DFT results

compound, symmetry, case, functional, remark, result, lab value
GeSSe, C2/m, -, r2SCAN+D3(BJ), -, average volume per atom 21.4 Å³ per atom, -
Ba2SrTi3O9, Cmmm, -1% biaxial strain in the (001) plane, DFT-PBEsol, -, average volume per atom 12.1 Å³ per atom, -
hcp Cd, P6_3/mmc, -, PET-OMat-S (machine-learned potential), -, average volume per atom 22.7 Å³ per atom, volume = 21.59 Å³/atom (diffraction)
L12 Fe3Pt, -, -, SevenNet-l3i5 (machine-learned potential), -, Hill-averaged shear modulus G_H 30.27 GPa; aggregate Young's modulus Y (VRH) 85.45 GPa; elastic constant C11 175.3 GPa; elastic constant C12 153.4 GPa; elastic constant C44 58.12 GPa; Poisson's ratio (Hill) 0.411, -
Ga3AlN4, Pm, "-3% biaxial strain in the (001) plane, other dimensions held", SevenNet-l3i5 (machine-learned potential), -, strain energy 28.95 meV/atom; average of the two in-plane principal stresses (tension taken as positive) -14.41 GPa, -
AlGaIn2O6, R3, P = 10 GPa, DFT-PBE, -, theoretical bandgap 2.30 eV, -
Pd3Si3TaTi2, Amm2, -, DFT-PBE, -, average volume per atom 15.1 Å³ per atom, -
Ge4Si3Sn, Cm, under biaxial strain of +1.6% in the (001) plane, DFT (LDA), -, average volume per atom 22.6 Å³ per atom, -
In3GaAl2N6, P3m1, +1.2% biaxial strain in the (11-20) plane, DFT-PBEsol, -, CBM effective mass 0.10 m_e, -
O6PbSr2Zr, Fm-3m, P = 7.5 GPa, DFT-r2SCAN, -, lowest zone-center optical phonon frequency (negative if imaginary) -204.3 cm⁻¹, -
AgAu3Pd2, C2/m, under biaxial strain of -0.5% in the (001) plane, DFT-PBEsol, -, average volume per atom 16.0 Å³ per atom, -
In2SeTe, -, "two-dimensional structure, strained +1% along both in-plane axes", rSCAN, doubtful, electron affinity (EA) 4.40 eV, -
MgNi2O3, P-3m1, "-3% equibiaxial strain in (0001), other strain components zero", DFT-PBEsol, -, avg. NN distance r_NN 2.040 Å; shortest Mg nearest-neighbour distance 2.034 Å; maximum first-shell Mg–neighbour separation r_max 2.034 Å, -
PbSe2Zn, P-6m2, -, DFT-HSE06, -, "theoretical direct gap E_g,dir 0.790 eV", -
MgO8Sc4Zn, F-43m, -, DFT-PBEsol, -, elastic constant C44 91.12 GPa, -
cubic NaO3Ta, -, -, DFT-PBE, -, lowest zone-center optical phonon frequency (negative if imaginary) -55.85 cm⁻¹; mean clamped-ion dielectric constant 5.206; directionally averaged long-wavelength refractive index 2.282; double refraction (n_e − n_o) 0.000, -